Calculated properties

Q: What does PBEsol give for a nanosheet of LiO<sub>4</sub>Br?
A: The calculated minimum direct band gap is 3.596 eV.

Q: What does PBE0@PBE give for Sn<sub>3</sub>Pb<sub>5</sub>Se<sub>7</sub>Te (#6)?
A: The calculated minimum direct band gap is 0.693 eV.

Q: What does r2SCAN give for novgorodovaite (CaCH<sub>2</sub>O<sub>3</sub>Cl)?
A: The calculated minimum direct band gap is 4.139 eV.

As measured, KF (Fm-3m) has a band gap of 10.7 eV (rocksalt).
Q: What does rSCAN give for potassium fluoride (#225)?
A: The calculated minimum direct band gap is 6.834 eV.

Experimentally, Ag2S (P21/c) has a band gap of 1.1 eV.
Q: What does PBE+D3 give for Ag2S (Pn-3m) (remark: doubtful)?
A: The calculated minimum direct band gap is 1.632 eV.

Task: estimate the PBE result for ScBiO<sub>4</sub> (#82).
Answer: calculated minimum direct band gap 2.284 eV

Task: estimate the HSE06@PBE result for rorisite (CaFCl) (P4/nmm) (at 2.5 GPa).
Answer: calculated minimum direct band gap 7.248 eV

In experiments on MgZn2O3 (alloy, P63mc), the band gap is 3.99 eV (film, optical transmission).
Q: What does GLLB-SC give for MgZn<sub>2</sub>O<sub>3</sub> (#8) ([100] axis strained uniaxially by +2.4%)?
A: The calculated minimum direct band gap is 3.470 eV.

Task: estimate the PBE result for ScBiSe<sub>2</sub>Te (#160).
Answer: calculated minimum direct band gap 0.738 eV

Task: estimate the HSE06 result for ordered InP<sub>0.5</sub>As<sub>0.5</sub> (#5).
Answer: calculated minimum direct band gap 0.667 eV

Task: estimate the PBEsol result for Ba2AlSbO6 (P4/mmm).
Answer: calculated minimum direct band gap 0.874 eV

Task: estimate the revTPSS result for LuPb<sub>2</sub>SbO<sub>6</sub> (#123).
Answer: calculated minimum direct band gap 0.842 eV

In the lab, HfSe2 (1T, P-3m1) at ambient pressure shows a smallest direct gap of 2.02 eV (reflectivity).
Q: What does GW (G₀W₀@PBE) give for CdI2-type hafnium diselenide (at 1 GPa)?
A: The calculated minimum direct band gap is 2.239 eV.

Experimentally, unstrained SnS2 (CdI2 type (C6), P-3m1) has a smallest direct gap of 2.88 eV (direct transition, optical absorption).
Task: estimate the GW (G₀W₀@PBE) result for 4H-tin disulfide (#186) ((0001) in-plane biaxial strain of -1.6%).
Answer: calculated minimum direct band gap 2.255 eV

Task: estimate the GW (G₀W₀@PBE) result for zirconium disulfide (#164) ((0001) plane strained biaxially by -2.25%, remaining dimensions unchanged).
Answer: calculated minimum direct band gap 2.168 eV

Experiment gives Li2ZnSnS4 (Pc) a band gap of 2.87 eV (powder, diffuse reflectance).
Task: estimate the HSE06@PBE result for Li<sub>2</sub>ZnSnS<sub>4</sub> (#82).
Answer: calculated minimum direct band gap 3.154 eV

Task: estimate the PW91 result for TiBi<sub>2</sub>S<sub>6</sub> (#43) ((001) plane strained biaxially by +1.5%, remaining dimensions unchanged).
Answer: calculated minimum direct band gap 1.180 eV

In experiments on Al0.5In0.5P (alloy, F-43m), the smallest direct gap is 2.61 eV (film, 6e+17 carriers per cm³, p-type cladding layer in laser structure, photoreflectance).
Q: What does HSE06@PBE give for InAlP2 (P-4m2) (+1% biaxial strain in the (001) plane)?
A: The calculated minimum direct band gap is 2.151 eV.

Measurements on Cd0.5Zn0.5S0.5Se0.5 (wurtzite, P63mc) find a band gap of 2.45 eV (film, 300 K, optical transmission).
Q: What does PBE give for ordered Cd<sub>0.5</sub>Zn<sub>0.5</sub>S<sub>0.5</sub>Se<sub>0.5</sub> (#156) (at 2 GPa)?
A: The calculated minimum direct band gap is 0.732 eV.

Q: What does HSE06 give for ordered CdS<sub>0.5</sub>Se<sub>0.5</sub> (#156)?
A: The calculated minimum direct band gap is 1.670 eV.

Q: What does optB88-vdW give for Rb<sub>2</sub>PbSnF<sub>6</sub> (#123)?
A: The calculated minimum direct band gap is 2.159 eV.

Task: estimate the HSE06+D3(BJ)-ATM result for SnZnO<sub>2</sub> (#99).
Answer: calculated minimum direct band gap 2.646 eV

Q: What does SCAN give for Ga3PAs2 (I-4m2)?
A: The calculated minimum direct band gap is 0.935 eV.

Q: What does GW (G₀W₀@PBE) give for zinc-blende SiGe (F-43m)?
A: The calculated minimum direct band gap is 2.470 eV.

When unstrained ZnF2 (P42/mnm) is measured, the band gap is 7.0 eV.
Task: estimate the HSE06@PBE result for rutile-type zinc fluoride ([001] axis strained uniaxially by +3%).
Answer: calculated minimum direct band gap 5.910 eV

Q: What does LDA give for ordered W<sub>0.5</sub>Mo<sub>0.5</sub>O<sub>3</sub> (#11) ((001) in-plane biaxial strain of +2%)?
A: The calculated minimum direct band gap is 2.109 eV.

Q: What does HSE06@PBE give for ZnSn<sub>2</sub>GeO<sub>4</sub> (#8) ((100) plane strained biaxially by +2.4%, remaining dimensions unchanged)?
A: The calculated minimum direct band gap is 2.515 eV.

Task: estimate the GW (G₀W₀@PBEsol) result for ordered Sn<sub>0.5</sub>Ge<sub>0.5</sub>Se (#26).
Answer: calculated minimum direct band gap 1.159 eV

Q: What does HSE06@PBE give for ordered In<sub>0.5</sub>Al<sub>0.5</sub>P<sub>0.5</sub>As<sub>0.5</sub> (#25) ((001) plane strained biaxially by +1.5%, remaining dimensions unchanged)?
A: The calculated minimum direct band gap is 1.644 eV.

Task: estimate the HSE06@PBE result for HfZr3O8 (Amm2).
Answer: calculated minimum direct band gap 6.259 eV

Q: What does AM05 give for ScInAlN<sub>3</sub> (#44) ([001] axis strained uniaxially by +2.4%)?
A: The calculated minimum direct band gap is 1.850 eV.

Q: What does HSE06@PBE give for HfSiC2 (P63mc) (+1.5% biaxial strain in the (10-10) plane)?
A: The calculated minimum direct band gap is 1.718 eV.